Within r2SCAN, SiO2 in Ibam (-3.6% biaxial strain in the (010) plane) is found to have a cell volume per atom of 12 Å^3/atom. In the lab, unstrained SiO2 (P3221) shows a volume of 12.56 Å³/atom (298 K, diffraction). Within PBEsol, CdSrC2N4 in P2/m is found to have a cell volume per atom of 15 Å^3/atom.